With PW91, we obtain for ZrNbF6 (Fm-3m) a density of electronic states g(E) within roughly 0.2 eV on either side of the Fermi level of 1.002 states/eV per atom.

With PBE, we obtain for nitratine (NaNO3) (No. 167) (under uniaxial strain of +1% in the [11-20] direction, other dimensions fixed) a calculated direct gap Eg,dir of 3.060 eV.

With GLLB-SC, we obtain for LiBeAs (No. 129) (uniaxially strained by +1% along [100]) a directionally averaged hole effective mass (harmonic mean) of 0.319 m_e.

With PBE+D3(BJ), we obtain for BiVTe4 (No. 187) a cell length a of 3.631 Å, a unit-cell parameter c of 14.25 Å, a crystal density of 7.861 g/cm³ and an average nearest-neighbour interatomic distance of 2.927 Å.

With PET-MAD-S 1.6 (machine-learned potential), we obtain for Y2Ni2SiTe (No. 160) ((0001) biaxial strain, ε = -1%) an elastic strain energy of 1.751 meV atom⁻¹ and an avg. in-plane stress (+ = tension) of -1.405 GPa.

With PBE, we obtain for Zr3CN2 (C2/m) (C2/m order with 44% unlike pairs) a cell length a of 17.02 Å, a b of 3.278 Å, a unit-cell parameter c of 5.683 Å, a crystal density of 6.967 g/cm³, an average nearest-neighbour interatomic distance of 2.304 Å and a β (conventional cell) of 109.4 °.

Calculations on SrSmNiO4 (No. 63) with PBE+U yield a cell length a of 5.371 Å, a b of 12.32 Å and a unit-cell parameter c of 5.414 Å.

With MS2, we obtain for L12 Fe3Ga (Pm-3m) a density of electronic states g(E) within roughly 0.2 eV on either side of the Fermi level of 0.500 states/eV per atom, a mean carrier speed at the Fermi energy of 2.791 10⁵ m/s, a spin polarization near the Fermi level of -17.42 % and a highest spin moment of any atom of 2.342 μ_B. In the lab, Fe3Ga (Fm-3m) shows an ordered moment of 2.5 μB (for Fe).